Computed values

crystal & symmetry & system & functional & mean atomic volume [Å³ per atom] & lab value \\
\hline
A15 niobium-germanium & - & uniaxial strain ε = +0.75% along [110] & r²SCAN & 17.1 & unstrained Nb3Ge (Pm-3n): volume 17.25 Å³/atom (diffraction) \\
NbRu2Cu & P4/mmm & - & HSE06 & 13.8 & - \\